DFT results

Within rVV10, SSnTe (P-6m2, no. 187) is found to have an average volume per atom of 28.0 Å^3/atom.
CaCu3Zn2 (Cmmm) (-2% biaxial strain in the (010) plane) was studied in PET-MAD-S 1.6 (machine-learned potential), where its average volume per atom equals 15.3 Å^3/atom.
GeSn (I-4m2, no. 119) (biaxial ε_∥ = -0.5%, (110) plane) was studied in GFN1-xTB (tight binding), where its average volume per atom equals 19.9 Å^3/atom.
YSc2InN4 (I4/mmm) was studied in LDA, where its average volume per atom equals 12.1 Å^3/atom.
Within SevenNet-l3i5+D3(BJ) (machine-learned potential), AlGaIn2O6 (P-6m2, no. 187) (biaxial ε_∥ = -1.5%, (11-20) plane) is found to have an average volume per atom of 11.3 Å^3/atom.
Within PBEsol, trizinc tellurate (Zn3TeO6) (R3, no. 146) is found to have an average volume per atom of 10.8 Å^3/atom. Experiment gives Zn3TeO6 (C2/c) a volume of 11.32 Å³/atom (293 K, diffraction).
Ag2GaInTe4 (Fmm2, no. 42) was studied in r2SCAN+D4, where its average volume per atom equals 31.8 Å^3/atom.
Within PET-MAD-S 1.6 (machine-learned potential), Ba2HfO6Ti (P4/mmm, no. 123) (remark: doubtful: the cells may differ in a second way, such as a distortion that only some of them made, so their differences needn't come from the stated change) is found to have an average volume per atom of 13.6 Å^3/atom.